How well do first-principles methods describe KCr(C2O4)2·2H2O (C2/m)?

Volume. Calculations give 11.71 Å³/atom with r2SCAN+U and 11.27 Å³/atom with r2SCAN+U+rVV10. Measurements give 11.79 Å³/atom (298 K, diffraction).